Simulation summary

CaGeTe₂ in R3̄m; mBJ; calculated lowest direct band-gap energy E_dir: 1.774 eV
SnSr₂O₄ in P2₁/m, at 4 GPa; HSE06 hybrid DFT; calculated lowest direct band-gap energy E_dir: 4.263 eV; vs observed: SnSr2O4 (Cmce) at ambient pressure: optical gap = 4.6 eV (roughly, at an unstated temperature, by optical absorption)
orthorhombic tridymite (SiO₂) in C222₁, +1.6% uniaxial strain along [100]; AM05; calculated lowest direct band-gap energy E_dir: 5.753 eV; vs observed: unstrained SiO2 (P42/mnm): optical gap = 8.75 eV (single crystal, 290 K, optical absorption threshold)
ordered Hg₀.₂₅Cd₀.₇₅S₀.₇₅Te₀.₂₅ in R3m; HISS; calculated lowest direct band-gap energy E_dir: 0.500 eV
BiCa₂K₂As in P4mm; HSE06 hybrid DFT; calculated lowest direct band-gap energy E_dir: 1.677 eV
RbO2Cl in Cmcm, -0.5% biaxial strain in the (001) plane; HSE06 hybrid DFT; calculated lowest direct band-gap energy E_dir: 4.732 eV
Cs2K2Mg4SbAs3 in I4mm; DD-r2SCANH; calculated lowest direct band-gap energy E_dir: 2.173 eV
monoclinic LaBO₃; MS-PBEl; calculated lowest direct band-gap energy E_dir: 4.990 eV
IrTaSi in F4̄3m; RS-DDH; calculated lowest direct band-gap energy E_dir: 1.813 eV
CaBa₂Se₃ in P3̄m1, on the lattice of Ba2CaTe3; LMBJ; calculated lowest direct band-gap energy E_dir: 3.350 eV
Sn₂Hg₃Cs₂S₈ in P1̄; HSE06 hybrid DFT; calculated lowest direct band-gap energy E_dir: 2.795 eV
MgCdTe2 in R3m, -1% uniaxial strain along [0001]; HSE06 hybrid DFT; calculated lowest direct band-gap energy E_dir: 2.178 eV; strain energy: 0.509 meV/atom; σ (uniaxial, tension positive): -0.488 GPa
HP-Bi₂O₃ in P31c; GW (G0W0 from r2SCAN); calculated lowest direct band-gap energy E_dir: 2.449 eV; vs observed: Bi2O3 (β, tetragonal, P-421c): band gap = 2.58 eV
calcium ferrite-type In₂SrO₄, +1.6% biaxial strain in the (001) plane, other dimensions held; r2SCAN+D3(BJ); calculated lowest direct band-gap energy E_dir: 2.445 eV; vs observed: In2SrO4 (Pnma): optical gap = 3.8 eV (from a Tauc plot, at an unstated temperature, by diffuse reflectance, on a powder)
NbCsCl₆ in R3̄, at 8 GPa; LDA (VWN); calculated lowest direct band-gap energy E_dir: 2.166 eV
CdSiO3 in R-3; DFT-LDA; calculated lowest direct band-gap energy E_dir: 2.486 eV; vs observed: CdSiO3 (P21/c): band gap = 5.1 eV (powder, 10 K, synchrotron UV-VUV luminescence excitation edge)
Al₂GaYN₄ in Pmm2, +1.2% uniaxial strain along [010]; HSE06 hybrid DFT; calculated lowest direct band-gap energy E_dir: 3.647 eV; strain energy: 0.735 meV/atom; σ (uniaxial, tension positive): 1.569 GPa
MoW₂S₆ in Cm, -1.2% biaxial strain in the (001) plane; r2SCAN+D3(BJ); calculated lowest direct band-gap energy E_dir: 1.629 eV
r-BN; HSE06 hybrid DFT; calculated lowest direct band-gap energy E_dir: 6.104 eV; vs observed: BN (hexagonal (layered), P63/mmc): smallest direct gap = 6.42 eV (film, 300 K, photocurrent excitation spectroscopy)
ordered Si₀.₅Ge₀.₁₂₅Sn₀.₃₇₅ in Cm, -1% uniaxial strain along [100]; HSE06 hybrid DFT; calculated lowest direct band-gap energy E_dir: 0.326 eV
AuK₅As₂ in R3̄m; HSE06 hybrid DFT; calculated lowest direct band-gap energy E_dir: 1.524 eV
Ba2BiNbO6 in C2/m; AM05; calculated lowest direct band-gap energy E_dir: 2.115 eV; vs observed: Ba2BiNbO6 (double perovskite, R-3): smallest direct gap = 3.24 eV (film, UV-vis transmission and reflection)
RuLuNaH₆ in F4̄3m, +4.5% shear strain between [110] and [001]; AM05; calculated lowest direct band-gap energy E_dir: 2.563 eV
K₂FCl in R3̄m; GGA-PBEsol; calculated lowest direct band-gap energy E_dir: 4.944 eV
Mg4SnZnO6 in C2/m; CAM-B3LYP; calculated lowest direct band-gap energy E_dir: 5.245 eV
Ca₂TeCl₂ in P3̄m1, on the lattice of Sr2TeCl2; GGA-PBEsol; calculated lowest direct band-gap energy E_dir: 2.887 eV
Te₂Se in R3m; HLE17; calculated lowest direct band-gap energy E_dir: 0.763 eV
ordered In₀.₅Ga₀.₅P in P3m1; DD-r2SCANH; calculated lowest direct band-gap energy E_dir: 1.482 eV; vs observed: In0.5Ga0.5P (alloy, F-43m): band gap = 1.9 eV (298 K, direct, random alloy (disordered Ga/In))
CdMg4S4Se in I-4m2, -4.5% biaxial strain in the (110) plane; GGA-PBEsol; calculated lowest direct band-gap energy E_dir: 2.442 eV
K₂Fr₂OCl₂ in I4/mmm; HSE06 hybrid DFT; calculated lowest direct band-gap energy E_dir: 2.212 eV; direction-averaged hole mass m_h (harmonic mean): 1.791 m0
CuMgNaSe₂ in P2/c; GGA-PBEsol; calculated lowest direct band-gap energy E_dir: 2.108 eV
TaNSe in C2/m; r2SCAN+D3(BJ)-ATM; calculated lowest direct band-gap energy E_dir: 0.973 eV